Calculated properties

griceite (lithium fluoride)
functional: optB86b-vdW
TO phonon at Γ: 306 cm⁻¹
measured: zone-centre TO phonon 304 cm⁻¹ (far-infrared spectroscopy)

zircon dysprosium orthovanadate, on the r2SCAN structure
functional: LC-ωPBE
remark: 4f levels left out
calculated band gap: 9.96 eV
measured: band gap 3.65 eV (powder, diffuse reflectance)